Computed values

r²SCAN gives Ta8LaC8 in No. 65 a volume of 14 Å3/atom.

r²SCAN predicts that LaCa3H9 in No. 156 has a volume of 13 Å3/atom.

r²SCAN gives Sr2KNF2 in No. 164 a volume of 19 Å3/atom.

r²SCAN gives GaRhTi6 in No. 123 a volume of 16 Å3/atom.

r²SCAN+rVV10 gives AlTi3Na9As8 in No. 1 a volume of 24 Å3/atom.

r²SCAN gives Ti2OsPd2 in I4/mmm a volume of 15 Å3/atom.

r²SCAN predicts that AlInO3 in No. 12 has a volume of 12 Å3/atom.

r²SCAN gives GaNi2Si3 in No. 224 a volume of 13 Å3/atom.

r²SCAN predicts that Y2Ge2O7 in P41212 has a volume of 13 Å3/atom. When it is measured, the volume is 13.02 Å³/atom (diffraction).

r²SCAN predicts that Zn2Mn10C5 in No. 12 has a volume of 11 Å3/atom.

r²SCAN+rVV10 gives Al3NdC3 in No. 160 a volume of 13 Å3/atom.

r²SCAN gives Ta11Ru6Hg2 in Cmmm a volume of 17 Å3/atom.

r²SCAN predicts that ZnIr2Ru3Si4 in No. 123 has a volume of 13 Å3/atom.

r²SCAN gives Ni16Y6Ge7 in No. 225 a volume of 14 Å3/atom.

HSEsol predicts that Hg3MgS4 in No. 215 has a volume of 24 Å3/atom.

r²SCAN gives HfB2O5 in No. 15 a volume of 10 Å3/atom.

r²SCAN gives Cu2Te in No. 164 a volume of 20 Å3/atom.

r²SCAN+rVV10 gives Al6Cd2Te11 in No. 1 a volume of 32 Å3/atom.

r²SCAN predicts that RuSeS in P213 has a volume of 16 Å3/atom.

r²SCAN predicts that MgPbBaTeO6 in No. 216 has a volume of 13 Å3/atom.

r²SCAN predicts that Rh4Zr3Te4 in I-42m has a volume of 22 Å3/atom.

GGA-PBEsol gives Ru2WTa4Mg4Na in No. 123 a volume of 19 Å3/atom.

r²SCAN+rVV10 gives Pb2TeF2 in No. 139 a volume of 22 Å3/atom.

r²SCAN gives Ga3AgZr5 in No. 193 a volume of 20 Å3/atom.

r²SCAN+rVV10 gives Sc18CsAs12Te9 in No. 189 a volume of 26 Å3/atom.

GGA-PBEsol predicts that Zr8GeSi7 in Pm has a volume of 17 Å3/atom.

r²SCAN+rVV10 gives RhRu3Sc8Ba4Sb4 in No. 65 a volume of 26 Å3/atom.

HSE predicts that Ta3IrIn3Bi8SbO28 in No. 1 has a volume of 14 Å3/atom.

r²SCAN+rVV10 predicts that TiZrBa2S6 in No. 14 has a volume of 23 Å3/atom.

r²SCAN gives AlOsFeNb in No. 216 a volume of 14 Å3/atom.

r²SCAN predicts that Al16Li15O32 in No. 166 has a volume of 8 Å3/atom.

HSE gives AgGeH2SI3 in No. 9 a volume of 32 Å3/atom.